Calculated properties

Formula, Space group, System, Method, Theoretical energy gap [eV], measured
ScIr2Al3, P6/mmm, -, DFT-HSE06, 0.0, -
LaScAl2, Fm-3m, keeping the LaScZn2 lattice, DFT (LDA), 0.0, -
Li2Lu2STe3, C2, -, DFT-HSE06, 2.8, -
Cd3Hg2Zn2S7, R3m, -, HISS, 1.8, -
RbTlCuAuI4, C2, under uniaxial strain of +0.5% in the [100] direction, HSE12s, 3.8, -
YCuGe, P63mc, keeping the YAuGe lattice, DFT-PBEsol, 0.0, -
ZrHfS3Te, P3m1, -1% equibiaxial strain in (0001), r²SCAN+rVV10, 0.0, -
wurtzite gallium monophosphide, P63mc, +1.5% equibiaxial strain in (11-20), B3LYP, 2.5, "GaP (P63mc): band gap = 2.19 eV (nanostructure, film, 10 K, photoluminescence excitation)"
VAu, P4/nmm, under an applied pressure of 8 GPa, DFT-r2SCAN, 0.0, -
Al4AsSb3, I-42m, on the lattice of Ga4AsSb3, PBEsol+D3, 1.0, -
Ba2GaO3Cl, P4/nmm, keeping the Ba2ScO3Cl lattice, evGW0@r²SCAN, 3.2, -
Ti6In2N, Fm-3m, -, WC, 0.0, -